Computed values

We ran PBE+D3(BJ) on the molybdenum rhenium sulfide MoReS4 in Pmma, #51 ([010] axis strained uniaxially by +1.5%) and found that its lattice constant a is 12.01 Å, its lattice constant b is 3.157 Å, its lattice constant c is 5.427 Å, its density is 6.626 g/cm³, its mean distance to the nearest neighbour is 2.387 Å and its shortest distance from S to its first shell of neighbours is 2.369 Å.

When Ba2BiSbO6 in P4/mmm, #123 (shear strain of +1.2% between the [001] and [110] directions) is calculated with PBEsol, the calculated band gap is 0.00 eV.

We ran vdW-DF-cx on 1T-GeSe2 in P-3m1 (on the lattice of SnSe2) and found that its mean Fermi velocity is 3.351 10⁵ m/s.

We ran r²SCAN on antifluorite magnesium germanide in Fm-3m, #225 and found that its shear modulus (Hill average) is 50.18 GPa, its Young's modulus (Hill average) is 116.2 GPa, its elastic constant C11 is 125.3 GPa, its elastic constant C12 is 22.32 GPa and its elastic constant C44 is 49.31 GPa. When Mg2Ge (Fm-3m) is measured, the shear modulus is 46.9 GPa (single crystal, isotropic average of measured single-crystal elastic constants), the C11 is 118 GPa (single crystal, 298 K, adiabatic), the C12 is 23 GPa (single crystal, 298 K, adiabatic) and the C44 is 46.5 GPa.

We ran MACE-MPA-0 (machine-learned potential) on SnGeO4 in Cmmm and found that its bulk modulus is 190 GPa.

We ran EAM (force field) on intermetallic FeCo2Pd in P4mm, #99 and found that its volume is 12.3 Å³ per atom.

When ordered SnS1.5Te0.5 in C2, #5 (at 1 GPa) is calculated with PBEsol, the calculated band gap is 0.93 eV.

When Pd3As in I-4 (+2% biaxial strain in the (001) plane, other dimensions held) is calculated with PBEsol, the density of states within about 0.4 eV of the Fermi level is 0.447 states/eV per atom, the energy relative to the unstrained cell is 12.84 meV/atom and the mean in-plane stress, positive in tension is 6.551 GPa.

When LiGaNb2O6 in Pmm2 (at 8 GPa) is calculated with r²SCAN, the calculated band gap is 0.00 eV.

We ran PBE on SrMgCuP2 in P3m1 and found that its density of states within about 0.2 eV of the Fermi level is 0.485 states/eV per atom.

When ordered GaTe0.25Se0.75 in P3m1, #156 is calculated with HSE06@PBE, the calculated band gap is 1.08 eV.

We ran SevenNet-0 (machine-learned potential) on Mn6Cd2CN in P4/mmm and found that its energy of formation is -0.04 eV per atom.

When InAl3P2As2 in Pmm2, #25 is calculated with HSE06@PBE, the calculated smallest direct gap is 2.035 eV.

When the strontium lead ruthenium oxide SrPbRu2O6 in Pmn21, #31 is calculated with PBE, the lattice constant a is 7.924 Å, the lattice constant b is 5.608 Å, the lattice constant c is 5.639 Å, the density is 7.859 g/cm³ and the mean distance to the nearest neighbour is 2.111 Å.

We ran LAK on Y3Sc4N7 in C2/m (C2/m order with 48% unlike pairs) (remark: doubtful: it includes the strain energy of another functional's geometry) and found that its energy of formation is -1.96 eV per atom.

When intermetallic Mo3Co in Pm-3n, #223 (lattice parameters set to Mo3Ir values) is calculated with PBEsol, the spin polarisation near the Fermi level is -23.53 % and the largest spin moment on one atom is 1.290 μB.

When Mo in Im-3m (started as bcc) is calculated with revTPSS, the volume is 15.6 Å³ per atom. Measurements on Mo (Im-3m) find a volume of 15.57 Å³/atom (diffraction).

We ran HSE06@PBE on 8H-zinc sulphide (+4.5% uniaxial deformation along [0001], cell otherwise fixed) and found that its calculated smallest direct gap is 2.824 eV. When unstrained ZnS (8H, P63mc) is measured, the band gap is 3.83 eV.

When the cesium silver oxide CsAgO in I4/mmm, #139 (at 2 GPa) is calculated with PBEsol, the volume is 24.3 Å³ per atom. In experiments on CsAgO (I4/mmm) at ambient pressure, the volume is 26.96 Å³/atom (diffraction).

We ran PET-OMat-S (machine-learned potential) on intermetallic MnFe3 in R-3m, #166 and found that its elastic constant C44 is 73.10 GPa, its Poisson's ratio (Hill average) is 0.293, its longitudinal speed of sound in a polycrystal is 5.815 km/s, its transverse speed of sound in a polycrystal is 3.147 km/s and its elastic Debye temperature is 467.4 K.

We ran PBE on an atomically thin sheet of zirconium tin sulfide ZrSn3S8 (+1.5% in-plane uniaxial strain perpendicular to the shortest lattice vector) and found that its transverse strain in the plane is -0.307 %.

We ran Tersoff (force field) on lonsdaleite germanium (initial structure: lonsdaleite) and found that its bulk modulus is 76 GPa. Experiment gives Ge (diamond, Fd-3m) a bulk modulus of 75 GPa (single crystal, adiabatic).

We ran PET-OMat-S (machine-learned potential) on NiFe in Pm-3m and found that its energy relative to the P4/mmm structure is 143.9 meV/atom.

When RbLiTa2O6 in P4/mmm is calculated with PBEsol, the energy of formation is -2.66 eV per atom.